{"compound": "TiIrRhPt", "space_group": "Pmmm", "method": "SOGGA", "density of states within about 0.4 eV of the Fermi energy [states/eV per atom]": 0.530, "ΔE_mix vs. P4/mmm TiIrPt2 and P4/mmm TiIrRh2 [meV per atom]": -41.40}
{"compound": "Pb2HgS3", "space_group": "C2/m", "method": "AM05", "mean atomic volume [A^3/atom]": 25}
{"compound": "Cu3S", "space_group": "Cmcm", "method": "HSE06", "remark": "doubtful: it relaxed to a cell whose proportions differ from the given one's by over 8%", "density of states within about 0.2 eV of the Fermi energy [states/eV per atom]": 0.303}
{"compound": "Ta8Cu", "space_group": "I4/mmm", "method": "r2SCAN", "density of states within about 0.2 eV of the Fermi energy [states/eV per atom]": 0.861}
{"compound": "PtPd2Al", "space_group": "P4/mmm", "method": "rev-vdW-DF2", "remark": "without LO-TO splitting", "top zone-centre optical mode [cm⁻¹]": 235}
{"compound": "Ni5Pd3Ag2", "space_group": "C2", "method": "PBEsol", "remark": "doubtful: it relaxed to a cell whose proportions differ from the given one's by over 8%", "ΔE_mix vs. Immm Pd4Ag and Immm Ni4Ag [meV per atom]": 46.01, "ν (Hill average)": 0.342, "v_L (polycrystal) [km s⁻¹]": 5.070, "polycrystalline transverse sound velocity [km s⁻¹]": 2.484, "θ_D from the mean sound velocity [K]": 353.4}
{"compound": "Ba2Al2O5", "space_group": "C2/m", "method": "r²SCAN+D3(BJ)-ATM", "mean atomic volume [A^3/atom]": 14}
{"compound": "ScNi4Cu", "space_group": "F-43m", "system": "at 2 GPa", "method": "r²SCAN+rVV10", "density of states within about 0.2 eV of the Fermi energy [states/eV per atom]": 0.982}
{"compound": "Be3Zn3S5Se", "space_group": "P3m1", "method": "r2SCAN", "remark": "without LO-TO splitting", "top zone-centre optical mode [cm⁻¹]": 628}
{"compound": "HfSi5Mo2Ru4", "space_group": "I4/mmm", "method": "PET-OMAD-S (machine-learned potential)", "lowest optical-branch frequency at the BZ center (negative for an imaginary mode) [cm⁻¹]": 98.16}
{"compound": "K4Na2AsSb", "space_group": "P-6m2", "method": "HSE06", "calculated E_gap [eV]": 0.7}
{"compound": "NaSr2O6I", "space_group": "R-3", "method": "r2SCAN", "remark": "without LO-TO splitting", "top zone-centre optical mode [cm⁻¹]": 733, "observed": "NaSr2O6I (P21/c): highest zone-centre phonon 722 cm⁻¹ (powder, Raman)"}
{"compound": "BaBO3", "space_group": "P1", "system": "at 1.5 GPa", "method": "PBEsol", "calculated E_g^dir [eV]": 4.059}
{"compound": "Pd2AuZn3", "space_group": "P4/mmm", "method": "PBEsol", "formation energy from the elements [eV/atom]": -0.5}
{"compound": "NaGeO6I", "space_group": "P312", "system": "-1% (0001) biaxial strain", "method": "r2SCAN", "lowest optical-branch frequency at the BZ center (negative for an imaginary mode) [cm⁻¹]": 164.5}
{"compound": "Pt3Cu", "space_group": "I4/mmm", "method": "PBEsol", "mean atomic volume [A^3/atom]": 14}
{"compound": "VTaCSe2", "space_group": "P3m1", "method": "BEEF-vdW", "formation energy from the elements [eV/atom]": -0.7}
{"compound": "Sb3Al2P3As2", "space_group": "Imm2", "method": "MS2", "calculated E_gap [eV]": 0.0}
{"compound": "AgCuAl2", "space_group": "Pmm2", "method": "HSE06", "density of states within about 0.2 eV of the Fermi energy [states/eV per atom]": 0.146}
{"compound": "YMgB4", "space_group": "P6/mmm", "system": "2/2 SL", "method": "r2SCAN", "remark": "doubtful", "phonon contribution to the basal-plane electrical resistivity at 300 K [uOhm cm]": 20.07, "phonon-limited electrical resistivity ρ_c at 300 K [uOhm cm]": 69.38, "electron-phonon coupling strength λ": 0.589, "mean free path of electrons at 300 K [nm]": 6.824}
{"compound": "Al3B2P3As2", "space_group": "R3m", "method": "HSEsol", "m_e* [m_e]": 0.34}
{"compound": "Na2HfWO6", "space_group": "R-3", "method": "MS1", "remark": "doubtful", "orientationally averaged effective hole mass (harmonic average) [m_e]": 4.090}
{"compound": "Nb2PtS4Se2", "space_group": "P3m1", "method": "rev-vdW-DF2", "formation energy from the elements [eV/atom]": -0.9}
{"compound": "PdCd", "space_group": "Pnma", "method": "LDA", "mean atomic volume [A^3/atom]": 16, "observed": "PdCd (P4/mmm): volume 16.64 Å³/atom (diffraction)"}
{"compound": "Zn3Pb3Se5Te", "space_group": "P3m1", "method": "r²SCAN0", "calculated E_gap [eV]": 1.8}
{"compound": "TiMo2Nb3C3", "space_group": "R3", "method": "HSE06", "mean atomic volume [A^3/atom]": 13}
{"compound": "Mg3Hg4S5Se2", "space_group": "R3m", "method": "r²SCAN0+SOC", "calculated E_gap [eV]": 1.9}
{"compound": "Ta4Ti2C3", "space_group": "P3m1", "method": "HSE06", "density of states within about 0.2 eV of the Fermi energy [states/eV per atom]": 0.570}
{"compound": "boron monoselenide", "space_group": "R-3m", "system": "+1% (0001) biaxial strain", "method": "HSE06+D3(BJ)", "calculated E_gap [eV]": 2.6}
{"compound": "monoclinic CaGe2O5", "method": "PBEsol", "mean atomic volume [A^3/atom]": 11, "observed": "CaGe2O5 (P1): volume 11.28 Å³/atom (diffraction)"}
{"compound": "Y2LuFeO", "space_group": "P4/mmm", "system": "at 15 GPa", "method": "r²SCAN+rVV10", "mean atomic volume [A^3/atom]": 18}
{"compound": "Na4BeAs2", "space_group": "R-3m", "method": "PBEsol", "remark": "doubtful", "mean high-frequency relative permittivity": 5.845, "polarization-averaged long-wavelength refractive index": 2.418}